{"compound": "Ga₅Rh₆", "space_group": "I4/mmm", "method": "r²SCAN", "shear modulus μ [GPa]": 85, "modulus of elasticity [GPa]": 224}
{"compound": "Fe2AlB2", "space_group": "Cmmm", "method": "r²SCAN", "shear modulus μ [GPa]": 157, "modulus of elasticity [GPa]": 383, "experimental value": "shear modulus = 107.7 GPa (298 K, mechanical resonance), Young's modulus = 264.5 GPa (298 K, mechanical resonance)"}
{"compound": "AgInMg₂Se₄", "space_group": "Cm", "method": "r2SCAN+rVV10", "shear modulus μ [GPa]": 14, "modulus of elasticity [GPa]": 38}
{"compound": "BaHfO₈P₂", "space_group": "P3̄m1", "method": "r²SCAN", "shear modulus μ [GPa]": 45, "modulus of elasticity [GPa]": 112}
{"compound": "MoN₂Zr", "space_group": "Pnma", "method": "r²SCAN", "shear modulus μ [GPa]": 161, "modulus of elasticity [GPa]": 407}
{"compound": "Fe₂K₃NaO₈", "space_group": "P3̄m1", "method": "r2SCAN+U", "shear modulus μ [GPa]": 20, "modulus of elasticity [GPa]": 51}
{"compound": "FeNi₃S₄", "space_group": "P4̄3m", "method": "r²SCAN", "shear modulus μ [GPa]": 26, "modulus of elasticity [GPa]": 67}
{"compound": "Ga₄HoTi₂", "space_group": "I4/mmm", "method": "r²SCAN", "shear modulus μ [GPa]": 63, "modulus of elasticity [GPa]": 157}
{"compound": "LiAlSe₂ (lithium aluminum diselenide)", "space_group": "Pna2₁", "method": "r²SCAN", "shear modulus μ [GPa]": 20, "modulus of elasticity [GPa]": 51}
{"compound": "Mo₃Se₈W", "space_group": "P6̄m2", "method": "r2SCAN+rVV10", "shear modulus μ [GPa]": 36, "modulus of elasticity [GPa]": 86}
{"compound": "In₂O₆SnZn", "space_group": "R3", "method": "r²SCAN", "shear modulus μ [GPa]": 62, "modulus of elasticity [GPa]": 166}
{"compound": "LiMnO₄ (lithium permanganate)", "space_group": "P2₁/c", "method": "r2SCAN+rVV10", "shear modulus μ [GPa]": 20, "modulus of elasticity [GPa]": 51}
{"compound": "pyrophanite (MnTiO3)", "space_group": "R-3", "method": "r2SCAN+U", "shear modulus μ [GPa]": 69.1, "modulus of elasticity [GPa]": 183}
{"compound": "C₂CrTi", "space_group": "R3̄m", "method": "GGA-PBEsol", "shear modulus μ [GPa]": 213, "modulus of elasticity [GPa]": 520}
{"compound": "CrVW2O8", "space_group": "C2/m", "method": "r2SCAN+U", "shear modulus μ [GPa]": 113, "modulus of elasticity [GPa]": 292}
{"compound": "CdGa4P4S", "space_group": "R3m", "method": "r²SCAN", "shear modulus μ [GPa]": 46, "modulus of elasticity [GPa]": 117}
{"compound": "Ni₇O₈", "space_group": "Fm3̄m", "method": "r²SCAN", "shear modulus μ [GPa]": 95, "modulus of elasticity [GPa]": 244}
{"compound": "LiO₁₀V₄", "space_group": "P1", "method": "r2SCAN+U", "shear modulus μ [GPa]": 20, "modulus of elasticity [GPa]": 48}
{"compound": "BaIn₂", "space_group": "Imma", "method": "r²SCAN", "shear modulus μ [GPa]": 25, "modulus of elasticity [GPa]": 60}
{"compound": "LaFeSi", "space_group": "P4/nmm", "method": "GGA-PBEsol", "shear modulus μ [GPa]": 39, "modulus of elasticity [GPa]": 98}
{"compound": "CoLa₃", "space_group": "Pnma", "method": "GGA-PBEsol", "shear modulus μ [GPa]": 14, "modulus of elasticity [GPa]": 39}
{"compound": "B2 iron rhodium", "space_group": "Pm3̄m", "method": "r²SCAN", "shear modulus μ [GPa]": 86, "modulus of elasticity [GPa]": 229, "experimental value": "Young's modulus = 170 GPa (measured Young's modulus)"}
{"compound": "Sr₂NBr (strontium nitride bromide)", "space_group": "R3̄m", "method": "r²SCAN", "shear modulus μ [GPa]": 31, "modulus of elasticity [GPa]": 77}
{"compound": "wurtzite lithium iodide", "method": "r2SCAN+rVV10", "shear modulus μ [GPa]": 5, "modulus of elasticity [GPa]": 15, "experimental value": "LiI (NaCl structure, Fm-3m): shear modulus = 10.89 GPa (polycrystal, 298 K, Voigt-Reuss-Hill average of single-crystal constants, from single-crystal elastic constants), Young's modulus = 27.45 GPa (polycrystal, 298 K, Voigt-Reuss-Hill average of single-crystal constants, from single-crystal elastic constants)"}
{"compound": "Al₃Fe₃Mn₂", "space_group": "Cm", "method": "r²SCAN", "shear modulus μ [GPa]": 66, "modulus of elasticity [GPa]": 168}
{"compound": "CoC₄H₂O₄·3H₂O", "space_group": "P1̄", "method": "r2SCAN+rVV10", "shear modulus μ [GPa]": 14, "modulus of elasticity [GPa]": 38}
{"compound": "cubic antiperovskite OSnSr₃", "method": "r2SCAN+rVV10", "shear modulus μ [GPa]": 41.6, "modulus of elasticity [GPa]": 98}
{"compound": "Au₃K₃Sb₂", "space_group": "R3̄m", "method": "GGA-PBEsol", "shear modulus μ [GPa]": 11, "modulus of elasticity [GPa]": 28}
{"compound": "O₈SrV₄", "space_group": "P2₁/c", "method": "r2SCAN+U", "shear modulus μ [GPa]": 41, "modulus of elasticity [GPa]": 113}
{"compound": "AgCdInSe3", "space_group": "Cm", "method": "r2SCAN+rVV10", "shear modulus μ [GPa]": 12, "modulus of elasticity [GPa]": 35}
{"compound": "Ga₂O₆Sr₃", "space_group": "I4/mmm", "method": "r2SCAN+rVV10", "shear modulus μ [GPa]": 63, "modulus of elasticity [GPa]": 163}
{"compound": "AsLaTe", "space_group": "Pnma", "method": "r²SCAN", "shear modulus μ [GPa]": 37, "modulus of elasticity [GPa]": 92}